Formula, Symmetry, System, Method, Remark, Result, measured
Ni21OsO22, P-1, -, r2SCAN+U, -, maximum atomic magnetic moment μ_max 1.67 μB; net magnetization 0.06 T; energetic preference for ferromagnetism over the lowest-lying alternative ordering -100 meV per magnetic atom, -
lanthanum copper phosphide (LaCu5P3), Cmcm, -, DFT-r2SCAN, -, magnetic moment per atom 0.00 μB per atom, -
SrSn2Se5, Pbam, -, r2SCAN+rVV10, -, magnetic moment per atom 0.00 μB per atom, -
Cd2SiS4, Fd-3m, -, r2SCAN+rVV10, -, magnetic moment per atom 0.00 μB per atom, -
KBa7Cu4(AsO4)7(SO4), Pm, -, r2SCAN+U, -, volume per atom 17.1 Å3/atom, -
K3Y4Te8, C2/m, -, r2SCAN+rVV10, -, volume per atom 35.2 Å3/atom, -
lithium indium oxide, R-3m, -, DFT-HSE06, -, theoretical band gap 3.98 eV, "LiInO2 (tetragonal, I41/amd): band gap = 4.0 eV (powder, UV-vis diffuse reflectance)"
ZnSi7AsP, R3m, -, r2SCAN+rVV10, -, formation energy from the elements -0.07 eV atom⁻¹, -
dysprosium uranium oxide (DyUO4), Fd-3m, -, DFT-HSE06, 4f levels left out, theoretical band gap 2.49 eV, -
tetragonal strontium tungstate, -, -, DFT-r2SCAN, -, electronic part of the relative permittivity at the r²SCAN level 3.34, -
niobium oxide (Nb6O), C2/m, (131)-oriented surface, DFT-PBEsol, -, surface energy γ 2.32 J/m^2, -
ZrBe2C2, P-3m1, interstitial H, DFT-r2SCAN, -, E_bind (single H interstitial) -1.00 eV; lattice volume expansion due to a single hydrogen interstitial 3.7 Å^3; Δμ_tot of the cell upon incorporation of a single H atom 0.00 μB, -
monoclinic barium bismuthate, C2/m, (31-1)-oriented surface, DFT-r2SCAN, with the H2O split, energy change upon H2O adsorption on a metal or metalloid ion -1.48 eV, -
intermetallic TiPt2Zn, I4/mmm, -, DFT-r2SCAN, -, volume per atom 14.7 Å3/atom, -
zirconium tantalum nitride (Zr3TaN2), Cmcm, (310)-oriented surface, DFT-r2SCAN, -, E_vac − E_F 3.72 eV, -
thallium gold sulfide (TlAuS2), P4bm, -, DFT-r2SCAN, -, theoretical band gap 0.15 eV, -
thallium rhodium oxide (Tl2Rh2O7), Fd-3m, -, DFT-r2SCAN, -, formation energy from the elements -0.91 eV atom⁻¹, -
copper magnesium aluminum telluride (CuMg3AlTe5), P3m1, no spin, r2SCAN+rVV10, -, formation energy from the elements -0.72 eV atom⁻¹, -
manganese rhodium boride (MnRh2B), Pnma, -, DFT-r2SCAN, -, maximum atomic magnetic moment μ_max 3.63 μB; net magnetization 0.00 T; abs(P(E_F)) 0.00 %; energetic preference for ferromagnetism over the lowest-lying alternative ordering -73.9 meV per magnetic atom, -
Co2RuO6, R-3, -, r2SCAN+rVV10, the magnetic order is undecided, maximum atomic magnetic moment μ_max 1.47 μB; net magnetization 0.00 T; energetic preference for ferromagnetism over the lowest-lying alternative ordering -6 meV per magnetic atom, -
Na3SF, Im-3, -, DFT-r2SCAN, -, volume per atom 16.8 Å3/atom, -
cesium lithium zirconium sulfide (Cs2Li2ZrS4), P42/mcm, -, DFT-r2SCAN, -, theoretical band gap 3.34 eV, -
ThCN, C2/m, no spin, DFT-r2SCAN, -, calculated density 8.42 g/cc; crystal binding energy relative to isolated atoms 7.26 eV atom⁻¹, -
ordered Ge0.5Si0.5Se2, P21, (100)-oriented surface, r2SCAN+D4, -, ionization potential 6.14 eV, -